We ran DFT-HSE06 on MgGeTeO6 in R3, No. 146 and found that its calculated band gap E_g is 4.9 eV.

When HgAl2O4 in Fd-3m, No. 227 is calculated with DFT-r2SCAN, the calculated band gap E_g is 1.9 eV.

We ran DFT-HSE06 on Sr3LaZnRuO8 in Amm2, No. 38 and found that its calculated band gap E_g is 2.6 eV.

When MgZr3 in Pm-3m, No. 221 is calculated with DFT-HSE06, the calculated band gap E_g is 0.0 eV.

When AgHg2AlSe4 in I-42m, No. 121 is calculated with r²SCAN+rVV10, the calculated band gap E_g is 0.4 eV.

When NiSi3P4 in I-42m, No. 121 is calculated with DD-RSH-CAM, the calculated band gap E_g is 0.7 eV.

We ran rev-vdW-DF2 on orthorhombic germanium monosulfide in Pnma, No. 62 and found that its calculated band gap E_g is 1.1 eV. In experiments on GeS (Pnma), the band gap is 1.56 eV (orthorhombic layered alpha-GeS, 300 K, optical absorption).

When La4ON2 in R-3m, No. 166 (spin-paired calculation) is calculated with r²SCAN+rVV10, the calculated band gap E_g is 0.0 eV.

When Li5TiP3 in C2/c, No. 15 is calculated with DFT-HSE06, the calculated band gap E_g is 1.3 eV.

When palladium iodate in Pbca, No. 61 is calculated with DFT-HSE06, the calculated band gap E_g is 2.9 eV.

When Mg16W7TeO40 in Fmm2 is calculated with r²SCANh, the calculated band gap E_g is 3.8 eV.

When mercury(II) molybdate in C2/c, No. 15 is calculated with DFT-HSE06, the calculated band gap E_g is 3.6 eV.